{"formula": "diamond-cubic germanium", "sg": "No. 227", "case": "at p = 1.5 GPa", "xc": "Tersoff (force field)", "volume per atom [Å3/atom]": 22, "expt.": "Ge (Fd-3m) at ambient pressure: volume = 22.64 Å³/atom (298 K, diffraction)"}
{"formula": "ε-LiV2O5", "xc": "PBEsol", "volume per atom [Å3/atom]": 11, "expt.": "LiV2O5 (Cmcm): volume = 12.53 Å³/atom (diffraction)"}
{"formula": "Ca2BiTaO6", "sg": "No. 123", "xc": "PBEsol", "volume per atom [Å3/atom]": 15}
{"formula": "Ge2Si3", "sg": "No. 12", "case": "+1% (001) biaxial strain", "xc": "GFN1-xTB (tight binding)", "volume per atom [Å3/atom]": 23}